First-principles data

With EAM (force field), we obtain for WPd₂Ag (P4/mmm) a cell volume per atom of 16.4 Å³/atom.
Calculations on K₄Cu₄Se₃S (Imm2) with LDA (remark: doubtful: it includes the strain energy of another functional's geometry) yield an enthalpy of formation of -0.70 eV per atom.
With HSE06, we obtain for TiTe (titanium monotelluride) (Pnma) a cell volume per atom of 21.1 Å³/atom. In experiments on TiTe (P63/mmc), the volume is 20.34 Å³/atom (diffraction).
With HSE06, we obtain for V4Si3Ge (R3) (remark: without LO-TO splitting) a top zone-centre optical mode of 469 cm⁻¹.